Cu2MnTiS4 in Fmm2, constrained to the Cu2MnZrS4 lattice; HISS; highest spin magnetic moment among all atomic sites: 4.573 μ_B
La2ScAlO6 in R-3; hybrid DFT (HSE06); calculated lowest direct bandgap: 6.195 eV; median photon energy of the optical transitions: 10.48 eV
Pd4Ag2ZnHg in P4/mmm; DFT (LDA); E_form: -0.28 eV/atom
A15 V3Si in Pm-3n, -1% uniaxial strain along [110]; DFT (r2SCAN); cell volume per atom: 12.8 A^3/atom; vs expt.: unstrained V3Si (Pm-3n): volume 13.24 Å³/atom (diffraction)
TaWIr3Co3 in Amm2, under an applied pressure of 10 GPa; DFT-PBEsol; cell volume per atom: 12.7 A^3/atom
stannite-type Cu2CdSnTe4; SOGGA; E_form: -0.13 eV/atom
D022 VNi3 in I4/mmm; N12; cell volume per atom: 10.8 A^3/atom; vs expt.: volume 11.31 Å³/atom (diffraction)
Ti2MoRh in P4/mmm, P4/mmm-ordered, unlike-pair fraction 33%; MACE-MPA-0 (machine-learned potential); E − E(Fm-3m ordering): -7.649 meV/atom
Sn4SeS3 in P-1; r2SCAN0 (remark: doubtful: it includes the strain energy of another functional's geometry); configurational energy relative to the ordered Cm structure containing 50% unlike pairs: -0.168 meV/atom
Ce2PdGe in P2_1/m; MACE-MPA-0 (machine-learned potential); lowest optical-branch frequency at the BZ center (negative for an imaginary mode): 49.09 1/cm
Au2C2N2SeS in Pm; HLE16; calculated lowest direct bandgap: 2.845 eV
ScTiCo2 in P4/mmm; DFT-PBEsol; net magnetic moment μ: 0.23 μB per atom
TiWAl6 in C2/m; revTPSS; DOS within ~0.2 eV of E_F: 0.229 states/eV per atom
Zr2Hf2PtSe10 in P3m1, +1.5% uniaxial strain along [11-20]; r2SCAN+rVV10; strain energy: 1.973 meV/atom; longitudinal stress in uniaxial tension (+) or compression (−): 1.737 GPa
C5N4 in R3c; PBEsol+D3(BJ); calculated lowest direct bandgap: 5.543 eV
ordered MnAl1.5Ga1.5 in C222, +2.4% (001) biaxial strain, out-of-plane dimension fixed; DFT-PBEsol; DOS within ~0.2 eV of E_F: 0.369 states/eV per atom; spin polarization near the Fermi level: 61.48 %; highest spin magnetic moment among all atomic sites: 2.123 μ_B; average in-plane stress (tensile positive): 5.728 GPa
Pb5S2Se2Te in C2/m, -0.75% axial strain in the [010] direction; DFT-PBEsol; strain energy: 0.702 meV/atom; longitudinal stress in uniaxial tension (+) or compression (−): -1.033 GPa
NaLuRhSb in F-43m; hybrid DFT (HSE06); calculated E_gap: 0.30 eV
Nb2Hf2S7Te in Pm; HSE06+D3(BJ); E_form: -1.30 eV/atom
IrCuO4 in Cmmm; MACE-MPA-0 (machine-learned potential); bulk modulus K: 145 GPa
Ca2HgO2Br2 in C2/m; MACE-MPA-0+D3(BJ) (machine-learned potential); shear modulus (VRH average): 14.03 GPa; VRH-averaged elastic modulus E: 38.45 GPa; Poisson's ratio ν_H in the Hill approximation: 0.370; speed of sound (longitudinal, polycrystalline): 3.576 km s⁻¹; speed of sound (shear waves, polycrystal): 1.623 km s⁻¹; Debye temperature (elastic): 197.3 K
Cs2LiInCl6 in Fm-3m; PET-OMAD-S (machine-learned potential); shear modulus (VRH average): 12.58 GPa; VRH-averaged elastic modulus E: 31.97 GPa; second-order elastic constant C11: 35.73 GPa; second-order elastic constant C12: 17.02 GPa; second-order elastic constant C44: 15.33 GPa; Poisson's ratio ν_H in the Hill approximation: 0.271
V3Se4 in P-1, +0.75% axial strain in the [001] direction; DFT-PBEsol; cell volume per atom: 17.1 A^3/atom; vs expt.: unstrained V3Se4 (C2/m): volume 18.24 Å³/atom (diffraction)
Li2PdIn in F-43m; WC; cell volume per atom: 15.8 A^3/atom